Ru2Al3 (I4/mmm) / r2SCAN meta-GGA (remark: doubtful) / density of states within about 0.2 eV of the Fermi level 0.243 states/eV per atom
SiC (Cmmm), +6.75% shear strain between [010] and [100] / GFN1-xTB (tight binding) / energy relative to the unstrained cell 2.981 meV/atom / shear stress 0.951 GPa
D022 TiAl3, uniaxial strain ε = -2% along [110] / DFT (PBEsol) / volume 15.3 Å³ per atom
BaAu5 (P6/mmm) / DFT-LDA / volume 20.8 Å³ per atom; vs measured: volume 21.23 Å³/atom (diffraction)